r²SCAN run on half-Heusler HfNiSn in F-43m, temperature: 300 finished: lattice thermal conductivity along the most conductive direction at 300 K (BTE, r2SCAN) = 19.05 W/mK, isotopically pure average lattice thermal conductivity at 300 K (r2SCAN, BTE) = 19.96 W/mK, τ_4ph⁻¹/τ_tot⁻¹ for heat-carrying modes (r2SCAN-BTE, T = 300 K) = 3.5 %, phonon mean free path at 50% cumulative lattice thermal conductivity at 300 K (BTE, r2SCAN) = 75.4 nm, r2SCAN phonon thermal conductivity in the a direction at 300 K from Boltzmann transport theory = 19.05 W/mK, lattice thermal conductivity along the b axis at 300 K (BTE, r2SCAN) = 19.05 W/mK [experimental value: thermal conductivity = 12 W/(m K) (300 K)]